Computed values

Sn2Se3Te (space group P3m1) was studied in rev-vdW-DF2, where its DOS within ~0.2 eV of EF equals 0.286 states/eV per atom, its shear modulus (VRH average) equals 12.14 GPa, its Young's modulus E in the Hill approximation equals 31.98 GPa, its elastic tensor component C11 equals 71.83 GPa, its elastic tensor component C12 equals 27.83 GPa and its elastic tensor component C13 equals 21.15 GPa. Pb2Zn2S3Se (space group P3m1) was studied in DFT-r2SCAN (remark: without LO-TO splitting), where its top zone-centre optical mode equals 309 cm^-1. Within AM05, NiAg8 (space group I4/mmm) is found to have a ΔEf of 0.08 eV/atom. AlSiS3 (space group C2/m, monoclinic) was studied in HSE06+D3(BJ), where its calculated bandgap equals 1.98 eV. AlGa2InSb4 (space group Amm2, orthorhombic) (-2% biaxial strain in the (100) plane) was studied in MACE-MPA-0 (machine-learned potential), where its strain energy Es equals 7.538 meV/atom and its average in-plane normal stress (+ tensile, − compressive) equals -1.946 GPa. Pb2BO3Br (space group P321, trigonal) was studied in DFT-PBEsol, where its elastic tensor component C13 equals 15.23 GPa, its elastic tensor component C33 equals 37.22 GPa, its elastic tensor component C44 equals 13.22 GPa, its Poisson's ratio νH in the Hill approximation equals 0.300, its polycrystalline longitudinal elastic wave velocity vl equals 2.865 km/s and its transverse sound velocity vt of the polycrystalline aggregate equals 1.531 km/s. Sn4Au4La2SrBa (space group C2/m, monoclinic) was studied in DFT-PBEsol, where its average distance d_avg from Ba to the 14 nearest atoms equals 3.698 Å and its average distance d_avg from Sr to the 14 nearest atoms equals 3.685 Å. Within DFT-PBEsol, Pb3MgSeTe3 (space group R3m, rhombohedral) (remark: doubtful) is found to have an average high-frequency dielectric constant of 9.208 and a n_avg (long-wavelength limit, mean over directions) of 3.034. InCuTi (space group P63mc, hexagonal) (on the lattice of HfCuIn) was studied in DFT-r2SCAN (remark: without LO-TO splitting), where its top zone-centre optical mode equals 209 cm^-1. Ti2GeN (space group R-3m, rhombohedral) was studied in HISS (remark: without LO-TO splitting), where its top zone-centre optical mode equals 630 cm^-1. B3N2P (space group I-4m2, tetragonal) (+4.5% uniaxial strain along [100], other dimensions held) was studied in DFT-PBEsol (remark: without LO-TO splitting), where its top zone-centre optical mode equals 995 cm^-1. Mn2CaAs2 (space group P-3m1, trigonal) (+3% biaxial strain in the (0001) plane) was studied in TM (remark: not the ground state), where its DOS within ~0.2 eV of EF equals 0.720 states/eV per atom, its degree of spin polarisation around EF equals -28.17 % and its maximum spin magnetic moment on a single atom equals 2.857 μB. Within rVV10, SiTe2 (space group Ibam, orthorhombic) (-1.5% biaxial strain in the (001) plane) is found to have a calculated bandgap of 0.00 eV. Within PET-OMAD-S (machine-learned potential), In3Zn3PtPd2Zr3 (space group Imm2, orthorhombic) is found to have a shear modulus (VRH average) of 28.59 GPa, a Young's modulus E in the Hill approximation of 79.64 GPa, an ω_max(Γ) of the simulation cell of 204.1 cm^-1, a mixing energy relative to ZrPtZnIn and ZrPdZnIn in the F-43m structure of -2.063 meV/atom, a Poisson's ratio νH in the Hill approximation of 0.393 and a polycrystalline longitudinal elastic wave velocity vl of 4.088 km/s. Y6Co4NiPd (space group I4/mmm) was studied in DFT-HSE06, where its DOS within ~0.4 eV of EF equals 0.440 states/eV per atom, its degree of spin polarisation around EF equals 16.37 %, its maximum spin magnetic moment on a single atom equals 1.585 μB and its mixing energy relative to Y3Co2Ni and Y3Co2Pd in the P4/mmm structure equals 6.388 meV/atom. Within DFT-PBEsol, AlFrTe2 (space group P63/mmc, hexagonal) is found to have a harmonic average of the effective mass of holes over crystal directions of 0.418 m_0, a shear modulus (VRH average) of 17.16 GPa, a Young's modulus E in the Hill approximation of 44.02 GPa, an elastic tensor component C11 of 54.80 GPa and an elastic tensor component C12 of 24.64 GPa. Within PET-OMat-S+D3(BJ) (machine-learned potential), Al2InAs3 (space group Imm2, orthorhombic) (at 4 GPa) is found to have a V/N of 23.2 A^3/atom. Within DFT-PBEsol, ScPtZn (space group I4mm) is found to have a bulk modulus of 135 GPa. Within DFT-PBEsol, In7As5Sb2 (space group I-4m2, tetragonal) is found to have a shear modulus (VRH average) of 23.74 GPa, a Young's modulus E in the Hill approximation of 61.68 GPa, an elastic tensor component C11 of 88.04 GPa, an elastic tensor component C12 of 25.85 GPa, an elastic tensor component C13 of 40.68 GPa and an elastic tensor component C33 of 70.24 GPa. Ge3In2S6 (space group R3m, rhombohedral) (on the lattice of Ge3Bi2S6) was studied in r2SCAN+rVV10, where its average nearest-neighbor distance equals 2.546 Å and its ⟨dNN⟩ (In site, 6-fold coordination) equals 2.677 Å. BiMgBaF (space group P4/nmm, tetragonal) (-1% biaxial strain in the (001) plane) was studied in r2SCAN+D3(BJ), where its calculated minimum direct energy gap equals 1.377 eV. In experiments on unstrained BiMgBaF (LaOAgS-type (1111) tetragonal, P4/nmm), the band gap is 0.9 eV (powder, diffuse reflectance). Within PET-MAD-S 1.6 (machine-learned potential), LiNaCsF3 (space group I4mm, tetragonal) is found to have a V/N of 15.3 A^3/atom. Ge6SiC (space group R3m, rhombohedral) (-1% uniaxial strain along [0001]) was studied in GFN1-xTB (tight binding), where its V/N equals 21.0 A^3/atom. K2GaH5 (space group P4/mmm) was studied in SevenNet-0 (machine-learned potential), where its shear modulus (VRH average) equals 12.57 GPa, its Young's modulus E in the Hill approximation equals 30.93 GPa, its elastic tensor component C11 equals 31.44 GPa, its elastic tensor component C12 equals 7.16 GPa, its elastic tensor component C13 equals 11.28 GPa and its elastic tensor component C33 equals 58.93 GPa.